Calculated properties

NbO5Ta [Pmc2_1, orthorhombic] by HSE06@PBE -> calculated band gap 4.59 eV
Cd5Zn3SSe7 [R3m], -2.4% biaxial strain in the (0001) plane by GGA-PBEsol -> calculated band gap 0.37 eV
Cd2MgO6Sn3 [P4mm, tetragonal], under 3 GPa by DFT-LDA -> calculated band gap 0.35 eV
Br2ClCsPb [P4/mmm, tetragonal], under 2 GPa by GW (G₀W₀@PBE) -> calculated band gap 2.49 eV; vs expt.: Br2ClCsPb (alloy, Pnma) at ambient pressure: band gap = 2.59 eV
C4Si [R-3m, rhombohedral] by GGA-PBE -> calculated band gap 0.89 eV
HfZr [P-6m2, hexagonal], ε_biax = -1% in the (0001) plane by GGA-PBEsol -> calculated band gap 0.00 eV
AlHO2 [Pa-3, cubic], Pa-3 symmetry before optimization by mBJ -> calculated band gap 7.17 eV
BiSbSe2Te [R3m, rhombohedral] by HSE (remark: doubtful: the step to a band edge, which was taken from another method's bands, may not hold here) -> calculated band gap 0.18 eV; vs expt.: BiSbSe2Te (tetradymite solid solution, R-3m): band gap = 0.3 eV (77 K, scanning tunneling spectroscopy)